{"formula": "LiScSiO4", "sg": "Pmn21", "xc": "r2SCAN", "volume [Å³ per atom]": 11.3, "lab value": "LiScSiO4 (Pnma): volume 10.70 Å³/atom (diffraction)"}
{"formula": "Y₂Cu₅Be₁₂", "sg": "R3m, no. 160", "xc": "PBE", "volume [Å³ per atom]": 11.2}
{"formula": "CsTlOF₂", "sg": "C2/m, no. 12", "xc": "HSE06", "volume [Å³ per atom]": 24.5}
{"formula": "CsFeGeO₄", "sg": "P6₃, no. 173", "xc": "r2SCAN", "volume [Å³ per atom]": 18.1}
{"formula": "gypsum (CaSO₄·2H₂O)", "xc": "r²SCAN+D3", "volume [Å³ per atom]": 10.0, "lab value": "volume 10.28 Å³/atom (diffraction)"}
{"formula": "(H₃O)ZnAsO₄", "sg": "P1, no. 1", "xc": "r2SCAN", "volume [Å³ per atom]": 11.0}
{"formula": "GdZrTeI5", "sg": "P1", "xc": "r2SCAN", "volume [Å³ per atom]": 43.0}
{"formula": "CsLaS₂", "sg": "P6₃/mmc, no. 194", "xc": "r²SCAN+rVV10", "volume [Å³ per atom]": 32.2}
{"formula": "YMnO₃", "sg": "Cc, no. 9", "xc": "r²SCAN+U+rVV10", "volume [Å³ per atom]": 11.4, "lab value": "YMnO3 (P63cm): volume 12.49 Å³/atom (diffraction)"}
{"formula": "Co2FeS4", "sg": "Imma", "xc": "r2SCAN", "volume [Å³ per atom]": 15.9}
{"formula": "AgBr₂", "sg": "C2/c, no. 15", "xc": "HSEsol", "volume [Å³ per atom]": 27.7}
{"formula": "Cr₂(HF₂)F₅", "sg": "Aem2, no. 39", "xc": "r²SCAN+U", "volume [Å³ per atom]": 11.8}